MgSn₂O₃, freestanding sheet, uniaxial strain εxx = +2%, x ∥ shortest lattice vector; DFT (LDA); in-plane transverse strain 0.013 %
Hf3Zr2N5 [R-3m], +1% biaxial strain in the (0001) plane; PET-MAD-S 1.6 (machine-learned potential); strain energy 2.625 meV/atom; average of the two in-plane principal stresses (tension taken as positive) 3.547 GPa
NbP [Fm-3m]; WC; volume 15.9 Å^3/atom
ordered SnS₀.₂₅Se₀.₂₅Te₀.₅ [Pm]; rev-vdW-DF2; ΔEf -0.39 eV/atom
ordered AlAs₀.₅Sb₀.₅ [R3m]; DFT-PBE; a-axis length 4.230 Å; unit cell dimension c 20.77 Å; calculated density 3.879 g/cc; ⟨dNN⟩ 2.542 Å; minimum first-shell distance around Sb 2.637 Å; maximum distance from Sb to its first-shell neighbors 2.689 Å
Sr3CoFe2O6 [P4/mmm]; SevenNet-l3i5 (machine-learned potential); arithmetic mean of the Voigt and Reuss shear moduli 46.64 GPa; Hill Young's modulus EH 120.1 GPa; c11 174.8 GPa; c12 112.2 GPa; c13 40.57 GPa; c33 140.7 GPa
Ti₅C₂N₃ [I4/mmm], +0.5% isotropic strain within the (110) plane; DFT-PBE; volume 9.9 Å^3/atom
wurtzite gallium arsenide [P6₃mc], +0.75% [0001] uniaxial strain; DFT-PBEsol (remark: without LO-TO splitting); highest optical phonon frequency at Γ 268 1/cm; vs experimental value: GaAs (P63mc): highest zone-centre phonon 267 cm⁻¹ (nanostructure, Raman scattering at room temperature)
SnMgGe2N4 [Cm]; MACE-MPA-0+D3(BJ) (machine-learned potential) (remark: without LO-TO splitting); highest optical phonon frequency at Γ 803 1/cm
Tl₅VF₉ [Pmc2₁]; PBE+U; maximum spin magnetic moment on a single atom 0.990 Bohr magnetons
Mg₂Mn₃AlSe₈ [R3̄m], +1% isotropic strain within the (112̄0) plane; DFT-PBEsol; volume 22.1 Å^3/atom
Sr₄PrMn₅O₁₅ [C2/m]; PBE+U; ΔEf -2.57 eV/atom
tin nitride (Sn₃N₄) [I4̄3d]; WC (remark: doubtful: it includes the strain energy of another functional's geometry); total energy with respect to the P63/m structure 7.14 meV/atom
LaHg₂ [P6/mmm]; DFT-PBEsol; volume 25.3 Å^3/atom; vs experimental value: volume 25.83 Å³/atom (diffraction)
ordered InGa₀.₅Al₀.₅O₃ [R3]; revTPSS; hole conductivity effective mass (directional harmonic mean) 1.911 mₑ
polarite (BiPd), +1.6% isotropic strain within the (100) plane; SevenNet-l3i5 (machine-learned potential); volume 22.1 Å^3/atom; vs experimental value: unstrained BiPd (Cmc21): volume 20.90 Å³/atom (diffraction)